[rev-vdW-DF2] ordered SnS1.75Te0.25 [Pm, monoclinic], neutral antisite S on the Sn sublattice (site 1 of 4), cell size N_atoms = 24: near-Fermi-level density of states (DOS, window half-width ≈ 0.4 eV) = 0.135 states/eV per atom
[PBEsol] Pt3 Rh5 [P4/mmm, tetragonal], (110) surface plane, thickness t = 3.8 Å: near-Fermi-level density of states (DOS, window half-width ≈ 0.2 eV) = 1.919 states/eV per atom
[PBEsol] S5 Se1 Zn6 [Pm, monoclinic], neutral Zn vacancy (site 2 of 6), pure-element reservoirs, 24-atom supercell: E_f = 3.70 eV
[HSE06] Co1 In1 Ni1 Sb1 [P21, monoclinic], (100) surface plane, thickness t = 14.6 Å: electron work function = 4.44 eV
[PET-OMAD-S (machine-learned potential)] Ag1 Ta3 [Pm-3n, cubic]: atomic volume = 17.3 A^3/atom
[GFN1-xTB (tight binding)] Chevrel-phase YMo6S8: near-Fermi-level density of states (DOS, window half-width ≈ 0.4 eV) = 0.597 states/eV per atom
[PBEsol] Cd1 Mg1 S1 Se1 [Pmn21, orthorhombic], (100) surface plane, thickness t = 10.4 Å: CBM depth below vacuum = 3.93 eV
[r2SCAN+SOC] Ga2 Pt2 Rh1 [P-3m1, trigonal], (11-20) surface plane, thickness t = 8.2 Å: near-Fermi-level density of states (DOS, window half-width ≈ 0.2 eV) = 0.474 states/eV per atom
[HSE06] MgZnTe2 [Pmn21]: calculated band-gap energy = 2.60 eV
[r2SCAN] Fe3 Ni7 [C2/m, monoclinic], (100) surface plane, thickness t = 12.4 Å: mean nearest-neighbor separation = 2.413 Å, height difference between the highest and lowest nuclei in the film = 11.01 Å, minimum nearest-neighbour distance = 2.371 Å
[PBEsol] Pd4 Sn1 Y2 [R-3m, rhombohedral], (10-11) surface plane, thickness t = 7.7 Å: near-Fermi-level density of states (DOS, window half-width ≈ 0.2 eV) = 0.550 states/eV per atom
[DD-r2SCANH+SOC] Cd5 Mg1 S2 Te4 [P1, triclinic]: calculated maximum gap around the Fermi energy = 1.413 eV, calculated E_LUMO − E_HOMO = 1.413 eV
[r2SCAN] B2 LuCd: near-Fermi-level density of states (DOS, window half-width ≈ 0.2 eV) = 0.651 states/eV per atom, average band velocity magnitude at EF = 5.795 10⁵ m/s
[r2SCAN] Li5AgO4 [C2/m] (remark: doubtful): mh* (harmonic average over directions) = 4.382 mₑ
[MACE-MPA-0 (machine-learned potential)] Co1 Fe6 Mn6 Ni2 [Cm, monoclinic]: formation energy from the elements = 0.07 eV atom⁻¹
[r2SCAN] Au1 Ba1 Bi1 Pt1 Sb1 [P21/m, monoclinic]: minimum nearest-neighbour distance = 2.698 Å
[r2SCAN] S5 Sc6 Se1 [C2/m, monoclinic]: minimum nearest-neighbour distance = 2.522 Å
[r2SCAN+D3(BJ)] Mo2 Se8 Ta1 W1 [Cm, monoclinic], substitutional Sb impurity at the Mo site (site 1 of 2), 1 in every 4 substituted: near-Fermi-level density of states (DOS, window half-width ≈ 0.4 eV) = 0.382 states/eV per atom
[r2SCAN+rVV10] Mo5Se8Te2, neutral Te-on-Se antisite (site 4 of 8) in a sheet, 30-atom cell: calculated maximum gap around the Fermi energy = 1.440 eV, calculated E_LUMO − E_HOMO = 1.440 eV
[optB88-vdW] Ga2 Hf1 Y2, (100) film, film thickness ~14 Å, plane indexed on the ordered lattice, Pb replacing the outermost Ga atoms: near-Fermi-level density of states (DOS, window half-width ≈ 0.2 eV) = 1.071 states/eV per atom
[vdW-DF3-opt1] Ti3MnPd4 [P4/mmm], (110) surface, 8.7 Å film: near-Fermi-level density of states (DOS, window half-width ≈ 0.2 eV) = 0.965 states/eV per atom
[HSEsol] Cl1 O3 Se1 Sm1 [Pnma, orthorhombic], substitutional Y impurity at the Sm site, 1 in every 4 substituted (remark: doubtful): calculated maximum gap around the Fermi energy = 3.736 eV
[r2SCAN+SOC] ordered MoAs0.75P0.25 [Pm, monoclinic], neutral As self-interstitial, pure-element reservoirs, 32-atom supercell (remark: doubtful: it includes the strain energy of another functional's geometry): E_f = 4.07 eV
[sX-LDA] beta-RbCO2, (010) surface plane, thickness t = 22.6 Å (remark: doubtful): electron work function = 4.19 eV
[DD-r2SCANH] scheelite-type YVO4 [I41/a, tetragonal], substitutional Pt impurity at the vanadium site, 1 in every 4 substituted (remark: doubtful): calculated maximum gap around the Fermi energy = 1.887 eV; vs experimental value: undoped YVO4 (zircon, I41/amd): band gap 3.8 eV (single crystal, optical absorption and reflectance)
[PBEsol] B1 Co1 Mg1 [P4/nmm, tetragonal]: near-Fermi-level density of states (DOS, window half-width ≈ 0.4 eV) = 0.275 states/eV per atom
[HSE06] Heusler ErPd2Sn: calculated band-gap energy = 0.00 eV; vs experimental value: band gap 0 eV (a metal, no gap)
[SevenNet-l3i5 (machine-learned potential)] F2 Sr2 Te2 Zn1 [P-4m2, tetragonal], substitutional Br impurity at the F site (site 2 of 2), 1 in every 8 substituted: substitutional energy = 3.79 eV
[LDA] Bi1 Sc4 Te3 [Cmmm, orthorhombic]: near-Fermi-level density of states (DOS, window half-width ≈ 0.4 eV) = 0.645 states/eV per atom
[PBEsol] As3 Bi1 Te3 [Cm, monoclinic]: ΔE_mix vs. R-3m Bi4Te3 and R-3m As4Te3 = 17.30 meV/atom
[r2SCAN] Ru3Rh2CoAl6 [Immm], (001) surface, 6.3 Å film: mean nearest-neighbor separation = 2.513 Å, height difference between the highest and lowest nuclei in the film = 4.106 Å, minimum nearest-neighbour distance = 2.487 Å
[mBEEF] RuRh4 [I4/m], (001) surface, 3.8 Å film: electron work function = 5.17 eV